Simulation summary

D019 Fe3Sn (P63/mmc), under +5.4% shear between [11-20] and [0001] | AM05 | net spin moment 1.76 Bohr magnetons per atom; vs measured: Fe3Sn (P63/mmc): net moment = 1.7 μB/atom (at 2 K, by SQUID magnetometry, on a single crystal)